DFT results

stibnite Sb₂S₃, Hg-on-Sb substitution (3-fold site), 1/16 substitution
functional: DD-PBE0
remark: doubtful: the moment doesn't fit the electron count, so bands are partly filled on this k-mesh
theoretical widest gap near the Fermi level: 1.335 eV
theoretical gap between filled and empty levels: 0.000 eV
net spin moment of the cell: 0.501 μB
largest spin moment on one atom: 0.048 μB
expt.: undoped Sb2S3 (Pnma): band gap 1.68 eV

Rb2SnZn2Te4 (P-1), neutral Te vacancy (3-fold site), 27-atom cell
functional: DFT-PBEsol
theoretical widest gap near the Fermi level: 0.452 eV
theoretical gap between filled and empty levels: 0.452 eV

KO₂Cl (Cmcm), Te-on-Cl substitution, 1/8 substitution
functional: DFT-HSE06
theoretical widest gap near the Fermi level: 1.820 eV
theoretical gap between filled and empty levels: 1.820 eV
net spin moment of the cell: 1 μB

Y3Sc4InN8 (P-4m2)
functional: DFT (LDA)
theoretical widest gap near the Fermi level: 0.222 eV
theoretical gap between filled and empty levels: 0.222 eV

Na2H4NiSe2O10 (P-1), Nb substituting for Se, 1 in 4
functional: DD-RSH-CAM
theoretical widest gap near the Fermi level: 4.475 eV
theoretical gap between filled and empty levels: 4.475 eV
net spin moment of the cell: 3 μB
largest spin moment on one atom: 1.864 μB

FeCl₄ (Cmmm), neutral Fe vacancy defect, 40-atom supercell
functional: HISS
remark: doubtful
theoretical widest gap near the Fermi level: 0.672 eV
theoretical gap between filled and empty levels: 0.672 eV
net spin moment of the cell: 4 μB
largest spin moment on one atom: 3.663 μB

scheelite-type MoBaO₄, Pb-on-Mo substitution, 1/4 substitution
functional: GW (G₀W₀@HSE06)
remark: doubtful
theoretical widest gap near the Fermi level: 3.671 eV
expt.: MoBaO4 (I41/a): optical gap 4.43 eV (at an unstated temperature, by optical absorption, on a single crystal)

chalcopyrite GaAgS₂ (I4̄2d), Bi-on-Ag substitution, 1/8 substitution
functional: DFT-HSE06
theoretical widest gap near the Fermi level: 1.324 eV
theoretical gap between filled and empty levels: 0.514 eV
expt.: undoped GaAgS2 (chalcopyrite, I-42d): band gap 2.55 eV